We ran MACE-MPA-0 (machine-learned potential) on WAlO4 (C2/m) (remark: doubtful) and found that its mean atomic volume is 10.6 Å3/atom. In experiments on it, the volume is 9.78 Å³/atom (diffraction).

We ran DFT (LDA) on Ag3 Au2 In2 (C2/m, monoclinic) (remark: doubtful: it includes the strain energy of another functional's geometry) and found that its formation energy from the elements is -0.07 eV atom⁻¹.

When Co5 Fe1 Pd1 (R3m, rhombohedral) is calculated with DFT-PBEsol, the D(E) averaged from about 0.2 eV below to about 0.2 eV above EF is 1.075 states/eV per atom, the spin polarization around the Fermi energy is -64.37 % and the largest local magnetic moment (spin contribution) is 2.450 μ_B.

We ran DFT-r2SCAN on Pd replacing Pt (PdPt) in Co1 Fe6 Pt1 (I4/mmm, tetragonal) (1-in-4 replacement) and found that its D(E) averaged from about 0.4 eV below to about 0.4 eV above EF is 0.471 states/eV per atom, its spin polarization around the Fermi energy is -44.58 %, its cell spin magnetic moment is 77.68 μ_B and its largest local magnetic moment (spin contribution) is 3.047 μ_B.

When a (001)-oriented film of At4 Ba4 Pb1 (~11 Å thick, indexed on the ordered crystal's axes, outermost At replaced by Br) is calculated with DFT-r2SCAN, the VBM depth below vacuum is 2.83 eV.

We ran r²SCANh on a neutral Se vacancy (site 1 of 3) in In3GaSe3S (R3m) (32-atom cell) and found that its computed max. energy gap near EF is 1.003 eV and its computed HOMO-LUMO gap is 1.003 eV.

When Zr substituting for Nb (site 3 of 3) in 4H-NbSe2 (P-6m2) (1 in 12) is calculated with BEEF-vdW (remark: doubtful: it includes the strain energy of another functional's geometry), the energy of substitution is -0.75 eV.

We ran r²SCAN+rVV10+SOC on Br4 Ca1 Rb2 (010) (C2/m, monoclinic) (10.8 Å slab) (remark: doubtful: it includes the strain energy of another functional's geometry) and found that its γ_surf is 0.35 J m-2.

We ran SOGGA11 on Cu2 Ga5 In1 P4 S4 (I-42m, tetragonal) and found that its formation energy from the elements is -0.35 eV atom⁻¹.

When Al1 Ir2 Sb1 Ta2 (110) (I-42d, tetragonal) (10.7 Å slab) is calculated with PET-MAD-S 1.6 (machine-learned potential), the γ_surf is 2.19 J m-2.

When Bi replacing Te (BiTe) (site 1 of 2) in Pt1 S3 Sn1 Te1 (Cm, monoclinic) (1-in-4 replacement) is calculated with r²SCAN+D3(BJ), the D(E) averaged from about 0.4 eV below to about 0.4 eV above EF is 0.194 states/eV per atom.

We ran DFT-r2SCAN on the (100) surface of SrCuPtGe2 (I-4m2) (12.9 Å film) and found that its computed band gap is 0.00 eV.

When Sc4Sb3AsO12 (R3m) is calculated with DFT-r2SCAN (remark: doubtful), the directionally averaged hole effective mass (harmonic mean) is 1.776 m_0.

We ran DFT-PBEsol on N substituting for Te (12-fold site) in Pd20Te7 (R-3) (1 in 7) and found that its D(E) averaged from about 0.4 eV below to about 0.4 eV above EF is 0.536 states/eV per atom.

When O6 Pb1 Re1 Sr1 Zn1 (I-4, tetragonal) is calculated with DFT-r2SCAN, the volumetric mass density is 8.473 g/cm3, the mean nearest-neighbor separation is 2.077 angstrom, the a-axis lattice constant is 5.549 angstrom, the c is 8.179 angstrom, the mean bond length at the Sr site for 12-fold coordination is 2.823 angstrom and the mean bond length at the Pb site for 12-fold coordination is 2.823 angstrom.

When V3P (I-4) is calculated with DFT-HSE06 (remark: doubtful: it includes the strain energy of another functional's geometry), the formation energy from the elements is -0.80 eV atom⁻¹.

When Rh4 Sb3 Sr2 Y1 (P-4m2, tetragonal) is calculated with DFT-r2SCAN, the a-axis lattice constant is 4.454 angstrom and the c is 11.33 angstrom.

When Cu1 O1 Se1 Y1 (100) (P4/nmm, tetragonal) (9.6 Å slab) is calculated with DFT (LDA) (remark: doubtful: it includes the strain energy of another functional's geometry), the γ_surf is 1.05 J m-2.

We ran DFT-PBEsol on Er replacing vanadium (Er_V) in monoclinic lanthanum vanadate (1-in-4 replacement) and found that its energy of substitution is 3.76 eV.

We ran DFT-PBEsol on a neutral Cu vacancy in NaCuClI (P3m1) (36-atom cell, from the pure elements) and found that its formation energy is -0.21 eV.

We ran rVV10 on Ru replacing In (RuIn) in In1 Si1 Te3 (P-31m, trigonal) (1-in-6 replacement) (remark: doubtful) and found that its cell spin magnetic moment is 0.482 μ_B and its largest local magnetic moment (spin contribution) is 0.163 μ_B.

We ran r²SCAN+D3(BJ)-ATM on Ge1 S4 Se6 Sn4 (Cm, monoclinic) and found that its directionally averaged hole effective mass (harmonic mean) is 0.520 m_0.

When Ag4CuIn (P3m1) is calculated with MACE-MPA-0 (machine-learned potential), the formation energy from the elements is 0.08 eV atom⁻¹.

We ran DFT-PBEsol on Ni1 Sn1 Y1 (P-62m, hexagonal) (remark: without LO-TO splitting) and found that its ω_max(Γ) is 214 cm^-1.

We ran DFT-HSE06 on a neutral Mg vacancy (site 1 of 2) in Mg2Y3 (P4/mmm) (40-atom cell) and found that its D(E) averaged from about 0.4 eV below to about 0.4 eV above EF is 0.997 states/eV per atom.

When Cl1 Cs1 O2 (100) (Cmcm, orthorhombic) (16.2 Å slab) is calculated with DFT-HSE06, the computed band gap is 4.20 eV.

We ran AM05 on Au2 Pd1 Sb2 Sn2 (110) (C2/m, monoclinic) (3.9 Å slab) and found that its work function Φ is 4.21 eV.

We ran r²SCAN+rVV10 on a neutral vacant O site (VO) (site 1 of 7) in lithium chromium pyrophosphate (LiCrP2O7) (P2_1, monoclinic) (supercell size: 44 atoms, reference: pure elements) (remark: doubtful: it includes the strain energy of another functional's geometry) and found that its formation energy is 4.73 eV.

We ran DFT-HSE06 on a neutral N interstitial defect (N_i) in Nb1 Si6 Ti5 (Immm, orthorhombic) (supercell size: 24 atoms, reference: pure elements) (remark: doubtful: it includes the strain energy of another functional's geometry) and found that its formation energy is -0.07 eV.

When In5 Ir1 (100) (I4/mcm, tetragonal) (7.1 Å slab) is calculated with optB88-vdW, the work function Φ is 3.98 eV.

We ran DFT-HSE06 on the (010) surface of Ca2CoTeO6 (P21/c) (11.2 Å film) and found that its mean nearest-neighbor separation is 1.951 angstrom, its separation of the film's two opposite outermost atomic planes is 10.32 angstrom and its minimum atomic pair distance r_min is 1.727 angstrom.

When the (100) surface of Sc3Se (I-4) (11.0 Å film) is calculated with DFT-r2SCAN, the γ_surf is 1.12 J m-2.